{"compound": "pyrochlore Lu2Ti2O7", "system": "4 GPa", "method": "PET-MAD-S 1.6 (machine-learned potential)", "volume [A^3/atom]": 11}
{"compound": "HfSe2", "space_group": "P63/mmc", "method": "rev-vdW-DF2", "remark": "doubtful", "density of states N(E) averaged over approximately EF ± 0.2 eV [states/eV per atom]": 0.120}
{"compound": "Co2HfSi2", "space_group": "I4/mmm", "system": "+2.4% uniaxial strain along [001], other dimensions held", "method": "PBEsol", "lowest zone-center optical phonon frequency (negative if imaginary) [cm^-1]": 134.2}
{"compound": "Pt4PdNi3Si8 (platinum palladium nickel silicide)", "space_group": "Pm", "system": "(001) plane strained biaxially by -2.4%, remaining dimensions unchanged", "method": "LDA", "density of states N(E) averaged over approximately EF ± 0.4 eV [states/eV per atom]": 0.248, "ΔE vs. the undeformed cell [meV per atom]": 23.48, "average of the two in-plane principal stresses (tension taken as positive) [GPa]": -12.19}
{"compound": "RbMgF3 (rubidium magnesium fluoride)", "space_group": "Pm-3m", "system": "fixed CsMgF3 cell", "method": "PBEsol", "remark": "without LO-TO splitting", "highest Γ-point phonon frequency [cm^-1]": 315}
{"compound": "TiSnSSe3", "system": "free-standing 2D crystal, uniaxial strain εxx = +3%, x ∥ shortest lattice vector", "method": "PET-MAD-S 1.6 (machine-learned potential)", "ΔE vs. the undeformed cell [meV per atom]": 5.322, "2D uniaxial stress σ (positive in tension) [N/m]": 1.403}
{"compound": "LiScSTe", "space_group": "Pmm2", "system": "-1% (001) biaxial strain", "method": "PBE", "ΔE vs. the undeformed cell [meV per atom]": 1.710, "average of the two in-plane principal stresses (tension taken as positive) [GPa]": -1.231}
{"compound": "HfZrC2", "space_group": "P4/mmm", "system": "-3% uniaxial strain along [100]", "method": "PBE", "remark": "without LO-TO splitting", "highest Γ-point phonon frequency [cm^-1]": 549}
{"compound": "ordered ZnS0.2Te0.8", "space_group": "R3m", "method": "LDA", "theoretical E_gap [eV]": 0.4}
{"compound": "Mn3SnC (manganese tin carbide)", "space_group": "Pm-3m", "system": "+2.4% (111) biaxial strain", "method": "MACE-MPA-0 (machine-learned potential)", "volume [A^3/atom]": 13}
{"compound": "TaMoN2I2", "space_group": "P-6m2", "method": "PBE", "density of states N(E) averaged over approximately EF ± 0.2 eV [states/eV per atom]": 0.695}
{"compound": "BaSrHfSnO6", "space_group": "Pmmm", "method": "MACE-MPA-0 (machine-learned potential)", "remark": "without LO-TO splitting", "highest Γ-point phonon frequency [cm^-1]": 728}
{"compound": "tetragonal GeO2", "system": "-1.2% uniaxial strain parallel to [001]", "method": "rigid-ion Morse (force field)", "lowest zone-center optical phonon frequency (negative if imaginary) [cm^-1]": 224.8}
{"compound": "TaWSe2S2", "space_group": "P3m1", "method": "PET-OMat-S (machine-learned potential)", "remark": "doubtful: it includes the strain energy of another functional's geometry", "E_f [eV atom⁻¹]": -0.8}
{"compound": "VZrRuN3 (vanadium zirconium ruthenium nitride)", "space_group": "P-6", "method": "PET-OMat-S (machine-learned potential)", "compression modulus [GPa]": 234}
{"compound": "IrRhCo2 intermetallic", "space_group": "P3m1", "method": "vdW-DF-cx", "remark": "doubtful: the average over energy may be far from the value at the Fermi level itself, and can even change the other way", "density of states N(E) averaged over approximately EF ± 0.2 eV [states/eV per atom]": 1.072}
{"compound": "δ′-Ti2N", "space_group": "I41/amd", "system": "+3% biaxial strain in the (001) plane, other dimensions held", "method": "r2SCAN", "density of states at the Fermi energy [states/eV per atom]": 0.470, "ΔE vs. the undeformed cell [meV per atom]": 33.97, "average of the two in-plane principal stresses (tension taken as positive) [GPa]": 13.29}
{"compound": "PbSiCSn", "space_group": "R3m", "system": "+0.75% shear strain between [1-100] and [0001]", "method": "r2SCAN+rVV10", "density of states N(E) averaged over approximately EF ± 0.2 eV [states/eV per atom]": 0.338, "mean magnitude of the group velocity on the Fermi surface [10⁵ m/s]": 8.542, "ΔE vs. the undeformed cell [meV per atom]": -0.033, "tangential stress [GPa]": -0.055}
{"compound": "wurtzite GaSb", "space_group": "P63mc", "method": "PBE", "lowest zone-center optical phonon frequency (negative if imaginary) [cm^-1]": 39.05}
{"compound": "Au2In3Bi intermetallic", "space_group": "R3m", "method": "PET-OMAD-S (machine-learned potential)", "volume [A^3/atom]": 25}
{"compound": "ZrNbCl6", "space_group": "Fm-3m", "method": "RPBE", "volume [A^3/atom]": 31}
{"compound": "TiSiN2O", "space_group": "Cc", "method": "SevenNet-0+D3(BJ) (machine-learned potential)", "lowest zone-center optical phonon frequency (negative if imaginary) [cm^-1]": 136.1}
{"compound": "Cu7Ni intermetallic", "space_group": "Fm-3m", "method": "PET-OMat-S (machine-learned potential)", "lowest zone-center optical phonon frequency (negative if imaginary) [cm^-1]": 117.8}
{"compound": "Pb3CdSn2Te6 (lead cadmium tin telluride)", "space_group": "Cmmm", "method": "MS2", "remark": "doubtful: it includes the strain energy of another functional's geometry", "E_f [eV atom⁻¹]": -0.3}
{"compound": "PtNi3SiGe3", "space_group": "Pm", "system": "-2.4% uniaxial strain parallel to [001]", "method": "PBEsol", "volume [A^3/atom]": 14}
{"compound": "PtNiAl3 intermetallic", "space_group": "P3m1", "system": "-1% (11-20) biaxial strain", "method": "PBEsol", "volume [A^3/atom]": 15}
{"compound": "cubic PbF2", "method": "PET-OMAD-S (machine-learned potential)", "volume [A^3/atom]": 17, "measured": "volume = 18.02 Å³/atom (diffraction)"}
{"compound": "Ca3Ag3P2Bi", "space_group": "P-6", "method": "PBEsol", "remark": "doubtful", "single-crystal elastic constant C44 [GPa]": 44.26, "Hill-averaged Poisson ratio": 0.261, "vL (polycrystal) [km/s]": 4.486, "polycrystalline transverse sound velocity [km/s]": 2.552, "θD from elastic constants [K]": 305.0}
{"compound": "InB2N3", "space_group": "R-3c", "method": "rev-vdW-DF2", "E_f [eV atom⁻¹]": -0.6}
{"compound": "Pb2TeSe", "system": "sheet", "method": "PBE", "mean nearest-neighbour distance [Å]": 2.924, "thickness t measured between outermost atomic centres [Å]": 3.113, "cell parameter a [Å]": 4.520, "b [Å]": 4.599, "mean first-shell distance ⟨R⟩ for the Pb site [Å]": 3.104}
{"compound": "ordered Sn0.5Si0.5O2", "space_group": "Cmmm", "system": "-0.75% (001) biaxial strain", "method": "PBEsol", "ΔE vs. the undeformed cell [meV per atom]": 1.735, "average of the two in-plane principal stresses (tension taken as positive) [GPa]": -3.245}
{"compound": "rhombohedral V2O3", "method": "PBE", "remark": "doubtful", "density of states N(E) averaged over approximately EF ± 0.2 eV [states/eV per atom]": 0.273, "spin polarization P close to the Fermi level [%]": 29.84}